orthorhombic FrRb3Br4 (Cmmm, No. 65) / PBEsol+D4+SOC (remark: without LO-TO splitting) / top zone-centre optical mode: 97 1/cm
IrRh3 (I4/mmm) / HSE06 hybrid DFT / atomic volume: 13.6 Å^3/atom
orthorhombic perovskite magnesium metatitanate (Pnma, No. 62) / r2SCAN+rVV10 / atomic volume: 9.8 Å^3/atom [lab value: MgTiO3 (R-3): volume 10.25 Å³/atom (diffraction)]
tetragonal Y2ZrZn (P4mm, No. 99) / DFT (PBEsol) / DOS within ~0.2 eV of EF: 1.272 states/eV per atom / mean magnitude of the group velocity on the Fermi surface: 2.274 10⁵ m/s / isotropic shear modulus μ (Hill approximation): 30.25 GPa / Hill-averaged Young's modulus: 77.49 GPa / elastic stiffness coefficient c11: 91.58 GPa / elastic stiffness coefficient c12: 35.17 GPa
orthorhombic TaNb2Sb3 (Imm2, No. 44) / DFT (PBEsol) / softest optical mode frequency at q = 0 (negative if unstable): 42.48 1/cm
hR24-tungsten triboride / TM / DOS within ~0.2 eV of EF: 0.099 states/eV per atom
Li2AgSbS4 (I-42m) / DFT (PBEsol) / softest optical mode frequency at q = 0 (negative if unstable): 50.04 1/cm / average high-frequency dielectric constant: 6.607 / directionally averaged long-wavelength refractive index: 2.571
CaAg3Ga2 (Cmmm), +2% biaxial strain in the (001) plane / WC / DOS within ~0.2 eV of EF: 0.368 states/eV per atom
Ta2Al (I4/mmm) / HSE06 hybrid DFT (remark: without LO-TO splitting) / top zone-centre optical mode: 307 1/cm
tetragonal LaZnGa (P4/nmm, No. 129) / r2SCAN meta-GGA / crystal density: 6.411 g/cm3 / nearest-neighbor distance averaged over all atoms: 2.839 Å / lattice constant a: 4.459 Å / unit cell dimension c: 7.140 Å / average distance from the Ga site to its 4 nearest neighbors: 2.694 Å
Sr2ThLi2Te5 (C2/m) / HSE06 hybrid DFT / atomic volume: 32.4 Å^3/atom
rhombohedral Co (cobalt metal) (R-3m, No. 166) / r2SCAN+SOC / net magnetization: 1.78 μB/atom [lab value: Co (phase not stated): saturation moment per atom 1.72 μB (at absolute zero)]
B1 magnesium selenide, -1% strain applied along the [111] axis / PBEsol on HSE06 bands + spin-orbit coupling / 300 K electron mobility averaged over x, y and z: 145.8 cm²/(V s) / μe along the stress axis at 300 K: 143.2 cm²/(V s) / electron mobility μe at 300 K averaged over directions normal to the stress axis: 147.1 cm²/(V s) / p-type carrier mobility at 300 K (orientational average): 32.60 cm²/(V s) / hole mobility along the stress direction at 300 K: 61.77 cm²/(V s) / mean transverse hole mobility μh (⊥ loading axis, T = 300 K): 18.01 cm²/(V s)
monoclinic InAl2P2Sb (Cm, No. 8) / B1WC / calculated band gap Eg: 1.79 eV
triclinic AuAlSeS (P-1, No. 2) / WC (remark: doubtful: it includes the strain energy of another functional's geometry) / formation energy per atom: -0.59 eV per atom
cubic Co3PtN (Pm-3m, No. 221), (001) plane strained biaxially by +2%, remaining dimensions unchanged / SevenNet-0 (machine-learned potential) (remark: without LO-TO splitting) / top zone-centre optical mode: 337 1/cm